First-principles data

Crystal & Space group & System & expt. & Theory & Result \\
\hline
magnesium cadmium zinc oxide (Mg$_2$Cd$_3$ZnO$_6$) & P2/m & uniaxial strain ε = -0.5% along [010] & - & r2SCAN & cell parameter a 5.604 Å; b 3.171 Å; unit-cell parameter c 8.020 Å; density 6.377 g/cc; mean nearest-neighbour distance 2.104 Å; smallest first-neighbour distance of oxygen 1.916 Å \\
Rb2KI3Br6 & C2/m & - & - & HSE06 & E$_{form}$ -1.04 eV per atom \\
NiCo$_2$Pd intermetallic & P3m1 & - & - & PBEsol & polycrystalline Young's modulus (Hill) 251.6 GPa; C$_{11}$ 375.7 GPa; C$_{12}$ 162.3 GPa; C$_{13}$ 133.2 GPa; C$_{33}$ 393.6 GPa; C$_{44}$ 73.47 GPa \\
delta-tungsten carbide & - & uniaxial strain ε = -1.5% along [11$\bar{2}$0] & unstrained WC (P-6m2): volume = 10.38 Å³/atom (diffraction) & HSE06 & volume 10.2 Å3/atom \\